Simulation summary

Experimentally, LaAlO3 (R-3c) has a band gap of 5.6 eV (single crystal, optical measurement). When cubic perovskite lanthanum aluminate is calculated with HSE06 hybrid DFT, the calculated minimum vertical gap between the valence and conduction bands is 5.03 eV.

When chalcopyrite-type CuPN2 is calculated with HSE06+D3, the formation energy from the elements is -0.3 eV atom⁻¹.